PBEsol0 gives Cd2SSe in P3m1 a theoretical band-gap energy of 2.1 eV.

Experiment gives CuNbO3 (C2/m) a volume of 13.54 Å³/atom (diffraction). SevenNet-l3i5 (machine-learned potential) gives CuNbO3 in R-3c a volume of 11 A^3/atom.

GFN1-xTB (tight binding) predicts that Pb4SnSe5 in I4/mmm (-2% biaxial strain in the (001) plane) has a volume of 24 A^3/atom.

MACE-MPA-0 (machine-learned potential) gives WTa2Ge2Si4 in C2 a min. optical phonon freq. at Γ (imag. as negative) of 115.7 cm^-1.

PBE+D3(BJ) predicts that 1T-niobium diselenide (-2% biaxial strain in the (0001) plane) (remark: without LO-TO splitting) has a highest optical phonon frequency at Γ of 318 cm^-1.

DFT-PBE predicts that manganese diboride (MnB2) in P6/mmm (-3.6% biaxial strain in the (11-20) plane) (remark: not the ground state) has a min. optical phonon freq. at Γ (imag. as negative) of 379.1 cm^-1.

DFT-r2SCAN predicts that CaMgZn4As4 in P2/m (-1.2% biaxial strain in the (001) plane) has a theoretical direct band gap of 0.826 eV.

DFT-PBEsol predicts that SiGe5P8 in Pm has a crystal density of 3.391 g/cc, a mean nearest-neighbour distance of 2.313 Å, a lattice parameter a of 9.706 Å, a unit cell dimension b of 3.746 Å, a c lattice constant of 9.853 Å and an angle between the a and c axes of the conventional cell of 119.1 deg.

DFT-PBE predicts that MnCo2 in P-3m1 has a min. optical phonon freq. at Γ (imag. as negative) of 119.6 cm^-1.

DFT-PBEsol predicts that CdZnF4 in Cmmm (-3% uniaxial strain along [100]) has a min. optical phonon freq. at Γ (imag. as negative) of -38.69 cm^-1, an average ε_∞ of 2.620 and a mean long-wavelength refractive index of 1.619.

DFT (LDA) gives NiAs-type aluminum phosphide a min. optical phonon freq. at Γ (imag. as negative) of 189.3 cm^-1.

Stillinger-Weber (force field) gives Cd3Hg3SeTe5 in Cm (+1% uniaxial strain along [100]) a volume of 33 A^3/atom.

DFT-PBEsol predicts that ScAlN2 in P4/mmm (+1.6% biaxial strain in the (110) plane) (remark: doubtful) has a min. optical phonon freq. at Γ (imag. as negative) of 65.14 cm^-1.

HSE06@PBE gives InGaAl2N4 in P3m1 (-1% biaxial strain in the (11-20) plane) a theoretical band-gap energy of 2.1 eV.

DFT-r2SCAN predicts that Ti2HfMoC4 in C2/m (+1.2% uniaxial strain along [010]) has a volume of 11 A^3/atom.

rev-vdW-DF2 gives GePb2C2Sn in P3m1 a density of states within about 0.2 eV of the Fermi energy of 0.225 states/eV per atom.